{"compound": "GeBi2Te4", "space_group": "R-3m", "system": "P-for-Bi substitution, site fraction 1/8", "expt.": "undoped GeBi2Te4 (R-3m): band gap = 0.2 eV", "method": "GW (G0W0@r²SCAN)", "computed widest DOS gap near the Fermi level EF [eV]": 0.750, "computed energy gap between occupied and unoccupied states [eV]": 0.750}
{"compound": "NbCrP", "space_group": "P-62m", "method": "PBEsol", "softest optical mode frequency at q = 0 (negative if unstable) [cm-1]": 126.1}